Simulation summary

PET-MAD-S 1.6 (machine-learned potential) predicts that Fr2Ag5AuS4 [C2/m, #12] (remark: doubtful: it relaxed to a cell whose proportions differ from the given one's by over 8%) has a volume of 32 Å³/atom.

HISS predicts that CdVO3 [Cmcm, #63] has a net moment of 0.2 μB/atom. In experiments on CdVO3 (Pnma), the net moment is 0.2 μB/atom (roughly, at 2 K, by SQUID magnetometry, on a polycrystal).

DFT-LDA gives post-perovskite magnesium metagermanate [Cmcm, #63] (remark: doubtful: it includes the strain energy of another functional's geometry) an energy of formation of -2.4 eV/atom. In experiments on MgGeO3 (phase not stated), the formation enthalpy is -1208.3 kJ/mol (298 K).

mTASK gives Cu2ZnSnSe2S2 [Pmn21] a hole mass (harmonic mean over directions) of 0.410 m_e.

optB88-vdW gives Mg2MoWSe8 [C2, #5] (remark: doubtful: it includes the strain energy of another functional's geometry) an energy of formation of -0.5 eV/atom.

hybrid DFT (HSE06) predicts that YScSb2O8 [I-4m2, #119] has an energy of formation of -2.2 eV/atom.

DFT (PBEsol) gives Zn2Ge [Fm-3m, #225] a volume of 17 Å³/atom.

vdW-DF2 gives TaRh2Zn [P4/mmm, #123] an elastic constant C13 of 130.3 GPa, an elastic constant C33 of 159.4 GPa, an elastic constant C44 of 59.59 GPa, a Poisson's ratio (Hill average) of 0.377, a longitudinal speed of sound in a polycrystal of 4.077 km/s and a transverse speed of sound in a polycrystal of 1.810 km/s.

DFT (PBEsol) predicts that Ba3Li2Zn [P4/mmm] has a lowest optical phonon at the zone centre (negative if imaginary) of 36.21 cm⁻¹, a resistivity from phonons at 300 K (in the basal plane) of 82.16 μΩ cm, a resistivity from phonons at 300 K (along c) of 106.7 μΩ cm, an electron-phonon coupling constant λ of 0.692 and an electrons' mean free path at 300 K of 2.340 nm.

PBEsol0 gives Hf2Sn2Se5S3 [Cm, #8] (remark: doubtful: it includes the strain energy of another functional's geometry) an energy of mixing from HfSnS4 and HfSnSe4 in the P3m1 structure of -3.868 meV/atom.

DFT (PBEsol) gives TiMnIrSn [F-43m, #216] an energy of formation of -0.4 eV/atom.

hybrid DFT (HSE06) gives TiRh3 [Pm-3m, #221] (-1.5% [111] uniaxial strain) a volume of 14 Å³/atom. As measured, unstrained TiRh3 (Pm-3m) has a volume of 13.96 Å³/atom (diffraction).